Calculated properties

- Fe7Co4Ni3 in Pm: RPBE electronic DOS in a window of about ±0.4 eV centered on the Fermi energy 1.040 states/eV per atom, spin polarisation near the Fermi level -40.97 %, highest spin magnetic moment among all atomic sites 2.574 Bohr magnetons
- VRuO4 in Cmmm, (001) plane strained biaxially by -1%: PBE longest V–neighbour distance in the first coordination sphere 1.908 angstrom, strain perpendicular to the (001) plane 1.058 %
- hexagonal diamond elemental silicon in P63/mmc: SCC-DFTB (tight binding) compression modulus 98 GPa [lab value: Si (Fd-3m): bulk modulus = 98.8 GPa (300 K)]
- Ag2CoSn in F-43m: optB88-vdW (remark: doubtful: it includes the strain energy of another functional's geometry) heat of formation 0.3 eV per atom
- wurtzite AlP in P63mc, +3.38% shear strain between [11-20] and [0001]: TASK theoretical smallest direct gap 3.736 eV [lab value: unstrained AlP (F-43m): smallest direct gap = 3.55 eV (300 K)]
- BaAg2Se2 in I4/mmm, +1% biaxial strain in the (001) plane: PBE a 4.286 angstrom, cell parameter along the c axis 14.03 angstrom, density 6.582 g/cm3, nearest-neighbor distance averaged over all atoms 2.933 angstrom, shortest Se–neighbor distance in the first coordination shell 2.796 angstrom, longest Se–neighbour distance in the first coordination sphere 2.796 angstrom
- alpha-NbPd3: LDA electronic DOS in a window of about ±0.2 eV centered on the Fermi energy 0.473 states/eV per atom, Fermi velocity averaged over the Fermi surface 4.609 10⁵ m/s
- ZrSiC2 in P63mc, (10-10) plane strained biaxially by -2%: PBEsol cell parameter along the c axis 10.61 angstrom, density 4.614 g/cm3, nearest-neighbor distance averaged over all atoms 1.931 angstrom, shortest Si–neighbor distance in the first coordination shell 1.838 angstrom, longest Si–neighbour distance in the first coordination sphere 2.025 angstrom, strain perpendicular to the (10-10) plane 1.708 %
- cubic zirconium(IV) oxide in Fm-3m: PBEsol density 6.290 g/cm3 [lab value: density = 5.89 g/cm³ (cubic, single crystal, synthetic gem cubic zirconia)]
- NiZnInSb in P3m1, (0001) plane strained biaxially by +0.5%: PBEsol electronic DOS in a window of about ±0.2 eV centered on the Fermi energy 0.398 states/eV per atom, Fermi velocity averaged over the Fermi surface 7.639 10⁵ m/s, energy difference ΔE with respect to the unstrained lattice 0.599 meV atom⁻¹, mean in-plane stress (negative in compression) 0.845 GPa
- aluminium orthovanadate in Cmmm: HSEsol theoretical band gap Eg 1.5 eV
- PdSnSb2 in R3m: WC electronic DOS in a window of about ±0.2 eV centered on the Fermi energy 0.406 states/eV per atom, Fermi velocity averaged over the Fermi surface 7.171 10⁵ m/s
- zinc-blende gallium(III) antimonide: revPBE+D3(BJ) theoretical band gap Eg 0.2 eV [lab value: band gap = 0.7 eV (zincblende, 300 K)]
- CsCl-type MnHg: MS2 (remark: not the ground state) heat of formation 0.1 eV per atom [lab value: formation enthalpy = -0.0217 eV/atom]
- zinc tin antimonide in P-4m2: r2SCAN+SOC (remark: without LO-TO splitting) ω_max(Γ) 198 cm-1
- BaZrTe3 in P63/mmc: PBE heat of formation -1.2 eV per atom